Computed values

Task: estimate the PBEsol result for orthorhombic Ga2ScN3 (space group Imm2, orthorhombic).
Answer: calculated density 5.100 g/cm^3, average distance from each atom to its closest neighbor 1.970 Å, a 3.258 Å, unit-cell parameter b 9.832 Å, unit cell dimension c 4.603 Å and mean distance d_avg of the 4 nearest atoms from the Sc site 2.075 Å

Task: estimate the PBE result for trigonal Al2SrGe2 (space group P-3m1, trigonal).
Answer: calculated density 4.022 g/cm^3, average distance from each atom to its closest neighbor 2.709 Å, a 4.268 Å, unit cell dimension c 7.506 Å and mean distance d_avg of the 4 nearest atoms from the Ge site 2.601 Å
When it is measured, a = 4.216, c = 7.443 Å (trigonal CaAl2Si2-type, single crystal, 200 K, single-crystal X-ray diffraction).

Task: estimate the PBE result for hexagonal Mg6BSi2 (space group P-62m, hexagonal).
Answer: calculated density 2.203 g/cm^3, average distance from each atom to its closest neighbor 2.638 Å, a 7.066 Å, unit cell dimension c 3.710 Å and mean first-shell distance at the Mg site 2.907 Å

Q: What does PBE give for rhombohedral ordered In0.25Ga0.75As (space group R3m, rhombohedral)?
A: The calculated density is 5.131 g/cm^3, the average distance from each atom to its closest neighbor is 2.508 Å, the a is 4.145 Å, the unit cell dimension c is 40.70 Å and the mean distance d_avg of the 4 nearest atoms from the As site is 2.541 Å.

Task: estimate the PBEsol result for Cd2SSe (space group R-3m).
Answer: calculated density 6.656 g/cm^3, average distance from each atom to its closest neighbor 2.739 Å, a 3.895 Å, unit cell dimension c 19.13 Å and mean distance d_avg of the 6 nearest atoms from the Cd site 2.757 Å

Task: estimate the PBEsol result for NdFeNi4 (space group P-6m2).
Answer: calculated density 8.941 g/cm^3, average distance from each atom to its closest neighbor 2.476 Å, a 4.890 Å, unit cell dimension c 3.899 Å and mean distance d_avg of the 18 nearest atoms from the Nd site 3.026 Å

Task: estimate the rev-vdW-DF2 result for TaNbW2S8 (space group P-6m2).
Answer: calculated density 6.661 g/cm^3, average distance from each atom to its closest neighbor 2.446 Å, a 3.245 Å, unit cell dimension c 24.55 Å and mean distance d_avg of the 3 nearest atoms from the S site 2.446 Å

Task: estimate the PBE result for cubic strontium stannate (space group Pm-3m, cubic).
Answer: calculated density 6.074 g/cm^3 and a 4.112 Å
Experiment gives SrSnO3 (perovskite, Pnma) a density of 6.434 g/cm³ (from unit-cell volume).

Task: estimate the PBE result for Na2Al2SiAs (space group P4mm).
Answer: calculated density 2.578 g/cm^3, average distance from each atom to its closest neighbor 2.752 Å, a 4.266 Å, unit cell dimension c 7.184 Å and mean distance d_avg of the 4 nearest atoms from the As site 2.653 Å

Q: What does PBEsol give for orthorhombic ordered Ca0.5Sr0.5Hf0.5Ti0.5O3 (space group Pmm2, orthorhombic)?
A: The calculated density is 5.795 g/cm^3, the average distance from each atom to its closest neighbor is 2.030 Å, the a is 5.568 Å, the unit-cell parameter b is 5.578 Å and the mean distance d_avg of the 12 nearest atoms from the Ca site is 2.834 Å.

Task: estimate the r2SCAN result for NbMoC2 (space group P4/mmm).
Answer: calculated density 8.175 g/cm^3, average distance from each atom to its closest neighbor 2.211 Å, a 3.127 Å, unit cell dimension c 4.423 Å and mean distance d_avg of the 6 nearest atoms from the Nb site 2.211 Å

Task: estimate the r2SCAN result for melilite-type MgBa2Ge2O7.
Answer: calculated density 4.722 g/cm^3, average distance from each atom to its closest neighbor 1.925 Å, a 8.387 Å, unit cell dimension c 5.562 Å and mean distance d_avg of the 4 nearest atoms from the Mg site 1.962 Å